Formula & Space group & lab value & Theory & Volume [Å³/atom] \\
\hline
Ag$_2$H$_2$OSe & Pm, #6 & - & PBEsol & 14.6 \\
RuPtPdNi & Pmmm, #47 & - & LDA & 13.1 \\
Si$_6$Ge$_5$C & Cm, #8 & - & PBEsol & 19.1 \\
rutile MoO$_2$ & P4$_2$/mnm, #136 & volume 11.02 Å³/atom (diffraction) & PET-OMat-S (machine-learned potential) & 12.0 \\